With B3LYP, we obtain for orthorhombic boron nitride (space group Fmm2) (+2.25% shear deformation between [001] and [100]) a computed min. direct gap of 6.298 eV. Experimentally, BN (hexagonal layered, P63/mmc) has a smallest direct gap of 6.36 eV (film, 300 K, photocurrent excitation spectroscopy).

Calculations on tetragonal FePdCu₂ (space group P4mm) (under uniaxial strain of -2% in the [100] direction) with EAM (force field) yield an elastic strain energy of 0.570 meV per atom and a uniaxial stress (tension positive) of -0.802 GPa.

With BLYP, we obtain for WC-type hafnium monosulfide (ε_biax = +1.2% in the (112̄0) plane) an atomic volume of 18.4 Å^3/atom.

With MACE-MPA-0 (machine-learned potential), we obtain for tetragonal Sc₂GaAlN₄ (space group I4̄) a C44 of 76.95 GPa, a polycrystalline Poisson's ratio ν (Hill average) of 0.342, a longitudinal sound velocity v_l (polycrystalline) of 7.186 km/s, a polycrystalline transverse sound velocity of 3.519 km/s and a θ_D from the mean sound velocity of 502.8 K.

Calculations on tetragonal LaCo₂Si₂ (space group I4/mmm) (at the lattice parameters of LaOs₂Si₂) with DFT-PBEsol yield a product of resistivity and electron mean free path, averaged over directions of 12.39 10⁻¹⁶ Ω m², a resistivity–mean free path product in the basal plane of 13.57 10⁻¹⁶ Ω m² and a product of resistivity and electron mean free path along the c direction of 10.57 10⁻¹⁶ Ω m².

With DFT-PBEsol, we obtain for fluorite-type platinum dialuminide (space group Fm3̄m) (-3.6% strain along [001], no Poisson relaxation) (remark: without LO-TO splitting) a highest-frequency Γ mode without LO–TO splitting of 341 1/cm.

With BEEF-vdW, we obtain for monoclinic Na₂SnZrSe₂S₂ (space group P2/m) a highest phonon frequency at q = 0 for the cell used in the calculation of 257.3 1/cm and a mixing enthalpy with respect to P2/m Na₂SnZrSe₄ and P2/m Na₂SnZrS₄ of 12.92 meV per atom.

With DFT-HSE06, we obtain for Ta4CP2N (space group P-3m1) a computed band gap of 0.00 eV.